* MgHf₂Ni₉ (space group P4/mmm), +2.4% biaxial strain in the (001) plane: r²SCAN cell volume per atom 13 Å³ per atom
* tungsten (space group Fm3̄m): vdW-DF-cx cell volume per atom 16 Å³ per atom [experiment: W (Im-3m): volume = 15.85 Å³/atom (diffraction)]
* Cu₂SiSe₂S (space group Cmc2₁): PBEsol cell volume per atom 19 Å³ per atom
* NiCu₆ (space group C2/m), +0.75% uniaxial strain along [010]: r²SCAN+rVV10 cell volume per atom 11 Å³ per atom